Calculated properties

crystal, space group, system, functional, V/N [Å³ per atom], experiment
MoAg, R-3m, -, r²SCAN, 16.3, -
trigonal VTaCS2, "P3m1, no. 156", -, r2SCAN+D3(BJ), 14.7, -
GeI3, R-3, -3% biaxial strain in the (10-10) plane, r2SCAN+D3(BJ), 40.9, -
orthorhombic intermetallic Fe2CoPt3, "Cmmm, no. 65", at 20 GPa, PET-OMat-S (machine-learned potential), 12.3, -
monoclinic intermetallic Au5In, "P2/m, no. 10", -, HSE, 18.1, -
cubic Li3N (lithium nitride), "Pm-3m, no. 221", -, HSE, 14.3, Li3N (P6/mmm): volume 11.36 Å³/atom (diffraction)
orthorhombic intermetallic ZrMo3, "Immm, no. 71", -, r²SCAN, 17.0, -
tetragonal La2MnCo3P4 (lanthanum manganese cobalt phosphide), "P-4m2, no. 115", -, HSE, 14.8, -